When the (100) surface plane of Ba2ScO4 in I4/mmm (4.1 Å film) is calculated with HSE, the DOS within ~0.2 eV of E_F is 0.585 states/eV per atom. When a calcium substitutional on zirconium (Ca_Zr) in barium zirconate in I4/mcm (25% Ca) is calculated with HSE12s, the calculated largest gap near E_F is 4.087 eV, the calculated energy of the lowest unoccupied state relative to the highest occupied state is 0.000 eV, the total spin moment m_s of the cell is 2 Bohr magnetons and the largest local spin magnetic moment μ_spin is 0.520 Bohr magnetons. Measurements on undoped BaZrO3 (Pm-3m) find a band gap of 4.93 eV (powder, diffuse reflectance). When a nanosheet of TaWReS6 in Cm (1 layer) is calculated with HSE06+D3(BJ) (remark: doubtful: it includes the strain energy of another functional's geometry), the E_form is -0.9 eV per atom. When a (11-20) slab of NbInS2 (about 8 Å thick, with V for the outermost Nb) is calculated with GGA-PBEsol, the DOS within ~0.2 eV of E_F is 0.666 states/eV per atom, the spin polarization near the Fermi level is 58.80 % and the largest local spin magnetic moment μ_spin is 1.230 Bohr magnetons. We ran HISS on ordered InAs0.2Sb0.8 in C2/m and found that its DOS within ~0.4 eV of E_F is 0.454 states/eV per atom. When a chlorine substitutional on sulfur (Cl_S) (site 4 of 6) in Cd2HgZn3S6 in Pm (8.33% Cl) is calculated with r²SCAN, the lattice parameter a is 6.889 Å, the lattice constant b is 3.977 Å, the unit cell dimension c is 10.03 Å, the average of the 4 shortest interatomic distances from the doping site is 2.688 Å and the change in average atomic volume is 2.081 %. We ran EAM (force field) on Fe2Co3Ni2 in R3m and found that its elastic tensor component C44 is 48.16 GPa, its isotropic Poisson ratio (VRH) is 0.343, its speed of sound (longitudinal, polycrystalline) is 5.190 km/s, its S-wave velocity of the polycrystalline material is 2.537 km/s and its Debye temperature Θ_D from the average sound velocity is 379.6 K. We ran r²SCAN on Ba2Ag in P31m and found that its DOS within ~0.4 eV of E_F is 1.149 states/eV per atom. We ran WC on an antimony substitutional on copper (Sb_Cu) in delafossite copper aluminum oxide in R-3m (1 in 13) (remark: doubtful: it includes the strain energy of another functional's geometry) and found that its energy of substitution is 1.1 eV. When a bismuth substitutional on tellurium (Bi_Te) (site 3 of 3) in ordered Mg0.5Zn0.5S0.625Te0.375 in P3m1 (1 in 9) is calculated with DFT-LDA (remark: doubtful), the total spin moment m_s of the cell is 0.077 Bohr magnetons and the largest local spin magnetic moment μ_spin is 0.017 Bohr magnetons. When the (11-20) surface of In2Al2AsSb3 in P3m1 (6.6 Å film) is calculated with HSE, the calculated bandgap energy is 1.2 eV. When the (110) surface of RuPt3 in P4/mmm (5.8 Å film) is calculated with r²SCAN, the calculated bandgap energy is 0.0 eV. We ran MACE-MPA-0 (machine-learned potential) on the (10-10) surface of Mg3La3PdIn2 in P-62m (6.6 Å film) and found that its surface formation energy is 0.8 J m⁻². We ran HSE on the (11-20) surface plane of wurtsalt ZnZrN2 in P3m1 (8.2 Å film) and found that its surface formation energy is 1.6 J m⁻². We ran HSE on SrPdF6 in R-3m and found that its calculated minimum direct energy gap is 4.482 eV and its orientationally averaged effective hole mass (harmonic average) is 4.178 m_0. When MgNiN in P4/mmm is calculated with sX-LDA, the largest local spin magnetic moment μ_spin is 0.984 Bohr magnetons.